Calculated properties

DFT-r2SCAN predicts that rhombohedral Sn₅S₂SeTe₂ (space group #166) (at 6 gigapascals) has a volume per atom of 25.4 Å³ per atom.

PET-OMAD-S (machine-learned potential) gives GeSi8C (space group R3m) a volume per atom of 18.2 Å³ per atom.

DFT-HSE06 gives tetragonal WV₂CN₂ (space group #139) a volume per atom of 9.1 Å³ per atom.

DFT-PBEsol predicts that tetragonal TiMoRu₂ (space group #123) has a volume per atom of 14.2 Å³ per atom.

PET-MAD-S 1.6 (machine-learned potential) predicts that rhombohedral CaIn₂ (space group #166) has a volume per atom of 28.8 Å³ per atom.

r2SCAN-L gives cubic Ta₅Nb₃ (space group #229) a volume per atom of 18.2 Å³ per atom.

MS0 predicts that trigonal CdHgZn₄O₆ (space group #156) has a volume per atom of 13.5 Å³ per atom.

DFT-PBEsol gives tetragonal CoRh₆Pt (space group #123) a volume per atom of 13.4 Å³ per atom.

SevenNet-l3i5 (machine-learned potential) predicts that tetragonal RhNi₄ (space group #139) (biaxially strained by -2% in the (001) plane) has a volume per atom of 11.6 Å³ per atom.

TM predicts that Ti2ZnGa (space group P4/mmm) (+3.6% biaxial strain in the (001) plane) has a volume per atom of 15.4 Å³ per atom.

PET-OMAD-S (machine-learned potential) gives rhombohedral B₂Al₅As₄Bi₃ (space group #160) (at 2 gigapascals) a volume per atom of 22.7 Å³ per atom.

GFN1-xTB (tight binding) gives Ga4NP2As (space group P3m1) a volume per atom of 20.5 Å³ per atom.

MS-B86bl gives orthorhombic Ti₃IrPd₂Ge₂Si (space group #38) a volume per atom of 15.1 Å³ per atom.

DFT-PBEsol gives trigonal Ta₃Mn₈Cd (space group #156) a volume per atom of 12.7 Å³ per atom.

r2SCAN+D3(BJ) predicts that triclinic C₈H₁₂N₄ (space group #2) (at 0.5 gigapascals) has a volume per atom of 8.9 Å³ per atom. In the lab, C8H12N4 (P-1) at ambient pressure shows a volume of 9.86 Å³/atom (183 K, diffraction).

DFT-PBEsol predicts that full-Heusler MnCo₂Sn (biaxially strained by +1.5% in the (111) plane) has a volume per atom of 13.1 Å³ per atom. Measurements on unstrained MnCo2Sn (Fm-3m) find a volume of 13.57 Å³/atom (diffraction).

DFT-r2SCAN predicts that tetragonal CuAuSn (space group #139) (biaxially strained by +2% in the (001) plane) has a volume per atom of 18.4 Å³ per atom.

r2SCAN+D3(BJ) gives triclinic C₂H₈Cl₂N₄O₂Zn (space group #2) a volume per atom of 11.1 Å³ per atom.

DFT-PBEsol gives PtCu4Ni2 (space group P-1) a volume per atom of 11.6 Å³ per atom.

MACE-MPA-0 (machine-learned potential) gives MnTiF6 (space group R-3) a volume per atom of 16.2 Å³ per atom.

SCAN+rVV10 predicts that tetragonal YbPd₂Pt (space group #123) (biaxially strained by -1.6% in the (001) plane) has a volume per atom of 15.6 Å³ per atom.

DFT-r2SCAN predicts that cubic Si (space group #206) (+1.5% uniaxial deformation along [110]) has a volume per atom of 18.5 Å³ per atom. In the lab, unstrained Si (Ia-3) shows a volume of 18.26 Å³/atom (diffraction).

PET-OMAD-S (machine-learned potential) gives rhombohedral YSc₂In₂N₅ (space group #160) (+0.75% uniaxial deformation along [0001]) a volume per atom of 12.4 Å³ per atom.

r2SCAN+D3(BJ) predicts that C7H8N2O2 (space group Cc) has a volume per atom of 8.8 Å³ per atom. Experimentally, it has a volume of 9.56 Å³/atom (150 K, diffraction).

rVV10 gives USb (space group Fm-3m) a volume per atom of 31.4 Å³ per atom. Experimentally, it has a volume of 29.85 Å³/atom (diffraction).

DFT-r2SCAN gives monoclinic Pd₇Sn₃ (space group #12) (biaxially strained by +2% in the (001) plane) a volume per atom of 16.8 Å³ per atom.

SevenNet-l3i5 (machine-learned potential) predicts that Hf2Fe2Zn (space group Immm) has a volume per atom of 15.7 Å³ per atom.

DFT-r2SCAN gives orthorhombic Hf₃Pd₄Si₄ (space group #71) a volume per atom of 15.9 Å³ per atom.

DFT-r2SCAN predicts that rhombohedral YSc₂Al₂N₅ (space group #160) has a volume per atom of 10.8 Å³ per atom.

DFT (LDA) predicts that AlB2-type ZrB₂ has a volume per atom of 9.8 Å³ per atom. Experiment gives it a volume of 10.18 Å³/atom (diffraction).

DFT-r2SCAN predicts that V3MoC4 (space group I4/mmm) has a volume per atom of 9.3 Å³ per atom.

DFT-PBEsol predicts that orthorhombic TaGeW₂Si₂ (space group #38) has a volume per atom of 14.9 Å³ per atom.